crystal	symmetry	theory	result	measured
Sr2MnReO6	I4/mmm	r²SCAN	volume 12.2 Å³ per atom	-
GaH2Br5	P1	r2SCAN+rVV10	magnetic moment 0.00 μB per atom	-
MoO2F2 (molybdenum dioxydifluoride)	Fmm2	r2SCAN+D4	formation energy -2.44 eV per atom	MoO2F2 (phase not stated): formation enthalpy -1200 kJ/mol (298 K)
TiMoCl6	C2	r2SCAN+U+rVV10	formation energy -1.60 eV per atom	-
(NH4)2ReI6	Fm-3m	r2SCAN+rVV10	volume 20.6 Å³ per atom	(NH4)2ReI6 (P4/mnc): volume 20.53 Å³/atom (diffraction)
TaMo2B2	P4/mbm	r²SCAN	magnetic moment 0.00 μB per atom	-
NaLi2Mg3N3	I-4m2	r²SCAN	formation energy -0.57 eV per atom	-
CoCrO3	R-3	r2SCAN+U	density 5.79 g/cm³; energy above competing phases 60 meV/atom	-
Cs3Au3Sb2	R-3m	r2SCAN+rVV10	shear modulus 8 GPa; Young's modulus 20 GPa	-
Cs2RbPtAu	P3m1	HSEsol	computed band gap 1.50 eV	-
Rb2MnS6	R-3	r²SCAN	largest atomic moment 2.93 μB; magnetisation 0.00 T; lead of parallel spins over the best other order -58 meV per magnetic atom	-
Tm2Pt2Sn	P4/mbm	GGA-PBE	formation energy -1.15 eV per atom	-
Mg3Al4Si3N10	P1	r²SCAN	electronic permittivity by r2SCAN 4.16	-
monoclinic zirconium(IV) oxide	P21/c	diffusion Monte Carlo on cohesion (with LDA's fixed nodes)	cohesive energy by diffusion Monte Carlo 7.62 eV per atom	cohesive energy 7.562 eV per atom (monoclinic, 0 K)
modified pyrochlore RbNiCrF6	Imma	r2SCAN+U+rVV10	volume 14.6 Å³ per atom	-
TaAuZn	F-43m	r²SCAN	density 13.17 g/cm³; energy above competing phases 287 meV/atom; cohesive energy 4.19 eV/atom	-
CsLaHf2S6	P-31m	r²SCAN	magnetic moment 0.00 μB per atom	-
RbPbF3 (rubidium lead trifluoride)	Pnma	HSE	computed least direct gap 5.69 eV	-
LaRe2Si2	Imma	GGA-PBE	density 10.11 g/cm³; energy above competing phases -31 meV/atom; cohesive energy 6.34 eV/atom; states at Fermi level 0.36 per eV per atom	density 10.42 g/cm³ (single crystal, X-ray density, X-ray diffraction)
MnO(OH)	Pnma	r2SCAN+rVV10	computed band gap 1.30 eV	-
NaV(SO4)2	C2/m	r2SCAN+U	spin polarisation of a current along its best direction 0.0 %; largest altermagnetic splitting 0.00 eV; mean altermagnetic splitting 0.000 eV	-
AgVF6	R-3	r2SCAN+rVV10	magnetic moment 0.00 μB per atom	-
CeZrAs4	P21/m	r²SCAN	volume 21.0 Å³ per atom	-
ordered Rb0.5K1.5S	P4mm	GW (G0W0@r2SCAN)	computed band gap 4.12 eV	-